Calculated properties

According to PBE+D3(BJ), TiMoS4 in P2/m, #10 (biaxially strained by +2% in the (001) plane) has a calculated VBM–CBM gap of 0.00 eV. At the r²SCAN+rVV10 level, PbSnCS in R3m, #160 (remark: doubtful: so small a gap may close between the k-points) shows a calculated VBM–CBM gap of 0.04 eV. According to PBEsol, L10 NiPd in P4/mmm (+1.2% shear strain between [100] and [001]) has a calculated VBM–CBM gap of 0.00 eV. In experiments on unstrained Ba2ZrTiO6 (alloy, Pm-3m), the band gap is 3.3 eV (diffuse reflectance). According to r²SCAN, Ba2ZrTiO6 in P4/mmm, #123 (under +3.6% shear between [100] and [001]) has a calculated VBM–CBM gap of 2.33 eV. At the PBE level, CdZnNbVO7 in P1, #1 (biaxially strained by -3% in the (001) plane) shows a calculated VBM–CBM gap of 2.96 eV. According to r²SCAN+D3(BJ), Al2PSb in P-4m2, #115 (under +1.2% shear between [110] and [001]) has a calculated VBM–CBM gap of 0.95 eV. According to PBE, HfMoCO in P3m1, #156 (keeping the HfMoCN lattice) has a calculated VBM–CBM gap of 0.00 eV. At the PBE level, α-CsPbI3 in Pm-3m, #221 shows a calculated VBM–CBM gap of 1.48 eV.